DFT results

Within r2SCAN+rVV10, BeGa$_{2}$Te$_{2}$ [P$\bar{3}$m1, trigonal] is found to have a calculated density of 5.37 g cm⁻³, a decomposition energy (negative if stable) of 53 meV/atom, a cohesive energy (E$_{coh}$) of 3.29 eV/atom and a D(E$_{F}$) of 0.07 per eV per atom.
Within r²SCAN, Fe$_{2}$AlGe [Fm$\bar{3}$m, cubic] is found to have a maximum local moment m$_{max}$ of 1.21 Bohr magnetons, a saturation magnetisation μ_0M_s of 0.00 T, an abs(P(E$_{F}$)) of 0.00 % and a min(E$_{non}$-FM) − E$_{FM}$ of -23 meV per magnetic atom.
Within r²SCAN, the (102) face of BeSnP$_{2}$ [I$\bar{4}$2d, tetragonal] is found to have a specific surface energy of 1.04 J m-2.
Within r2SCAN+U, FeScRuO5 [Cc] is found to have a maximum local moment m$_{max}$ of 3.85 Bohr magnetons, a saturation magnetisation μ_0M_s of 0.00 T and a min(E$_{non}$-FM) − E$_{FM}$ of -109 meV per magnetic atom.
Within r²SCAN, Sr$_{2}$RhSe$_{3}$F [Pc, monoclinic] is found to have a formation energy per atom of -2.03 eV/atom.
K$_{4}$CdSbAs [R3m, rhombohedral] was studied in HSE, where its theoretical direct gap E$_{g}$^dir equals 1.30 eV and its theoretical SOC-corrected band gap equals 1.15 eV.
In experiments on Sn (I41/amd), the band gap is 0 eV (a metal, no gap). Within r2SCAN+rVV10, β-Sn [I4$_{1}$/amd, tetragonal] is found to have a theoretical bandgap energy of 0.00 eV.
Experiment gives CuMoO4 (P-1) a formation enthalpy of -225 kcal/mol (298 K). Within r2SCAN+U, CuMoO$_{4}$ [I4$_{1}$md, tetragonal] is found to have a formation energy per atom of -1.44 eV/atom.
K$_{2}$MnV$_{2}$O$_{7}$ [P$\bar{4}$2$_{1}$m, tetragonal] was studied in HSE, where its mean altermagnetic spin-splitting energy calculated with the HSE06 hybrid functional equals 0.000 eV.
CuGaGeP$_{3}$ [P2, monoclinic] was studied in r2SCAN+rVV10, where its formation energy per atom equals -0.20 eV/atom.
Within B3LYP, Ca3TbAlTi3O12 [Pc] (remark: 4f levels left out) is found to have a theoretical SOC-corrected band gap of 4.62 eV.
V$_{2}$Pd$_{5}$Cu [P4/mmm, tetragonal] was studied in r²SCAN, where its modulus of rigidity (G) equals 77 GPa and its E-modulus equals 203 GPa.
Pt2HgCd [P4/mmm] was studied in r²SCAN, where its bulk modulus equals 161 GPa.
CaSn(CO$_{3}$)$_{2}$ [P6$_{3}$/mmc, hexagonal] was studied in r²SCAN, where its mean atomic volume equals 13.5 Å^3/atom.
ErY$_{3}$Cu$_{4}$Ge$_{4}$ [P3m1, trigonal] was studied in r2SCAN+rVV10, where its calculated density equals 7.29 g cm⁻³, its decomposition energy (negative if stable) equals 1 meV/atom and its D(E$_{F}$) equals 0.18 per eV per atom.
Within r²SCAN, NdCr$_{2}$Fe$_{2}$Al$_{8}$ [Fmmm, orthorhombic] (remark: 4f moments left out) is found to have a maximum local moment m$_{max}$ of 2.93 Bohr magnetons, a saturation magnetisation μ_0M_s of 0.23 T, an abs(P(E$_{F}$)) of 20 % and a min(E$_{non}$-FM) − E$_{FM}$ of -159 meV per magnetic atom.
Within r²SCAN, V$_{2}$CS$_{2}$ [P$\bar{3}$m1, trigonal] is found to have a calculated density of 4.19 g cm⁻³, a decomposition energy (negative if stable) of 196 meV/atom, a cohesive energy (E$_{coh}$) of 5.43 eV/atom and a D(E$_{F}$) of 0.31 per eV per atom.
Cu2MoO6 [C2] was studied in r²SCAN, where its net magnetization equals 0.00 μB/atom.
Within r²SCAN, Fe$_{2}$IrPt$_{2}$ [I4/mmm, tetragonal] is found to have a maximum local moment m$_{max}$ of 3.29 Bohr magnetons, a saturation magnetisation μ_0M_s of 0.00 T, an abs(P(E$_{F}$)) of 0.00 % and a min(E$_{non}$-FM) − E$_{FM}$ of -109 meV per magnetic atom.
Within r2SCANh, PrY3H6 [P-3m1] (remark: 4f moments left out; the magnetic order is undecided) is found to have a maximum local moment m$_{max}$ of 0.10 Bohr magnetons.
ScSn$_{2}$Bi$_{3}$ [Cm, monoclinic] was studied in r2SCAN+rVV10, where its mean atomic volume equals 30.2 Å^3/atom.
Within r²SCAN, Sr4Ni2O7 [C2/m] is found to have a bulk modulus of 116 GPa.
Within GGA-PBEsol, Sc$_{7}$HfO$_{4}$N$_{4}$ [P4/mmm, tetragonal] is found to have a calculated density of 5.82 g cm⁻³, a decomposition energy (negative if stable) of 39 meV/atom and a D(E$_{F}$) of 0.27 per eV per atom.
NaMgAlIrO$_{6}$ [R3, rhombohedral] was studied in r2SCAN+rVV10, where its formation energy per atom equals -2.02 eV/atom.